Simulation summary

crystal & symmetry & system & functional & result & measured \\
\hline
Ga2AlN3 & P63mc & -3% biaxial strain in the (10-10) plane & HSE06@PBE & calculated minimum vertical band gap 4.061 eV & Ga2AlN3 (alloy, P63mc): band gap 4.09 eV (film, photoluminescence peak) \\
Sb2Te3 & R-3m & - & PBE+D3(BJ) & volume 31.4 Å³/atom & volume 31.97 Å³/atom (302 K, diffraction) \\
Cs$_4$Ni$_2$O$_5$ & C2/c, No. 15 & - & PBE+U & volume 22.8 Å³/atom & - \\
Ba3HfTi2O9 & P4/mmm & +4.5% shear strain between [100] and [001] & r2SCAN & calculated minimum vertical band gap 2.200 eV & - \\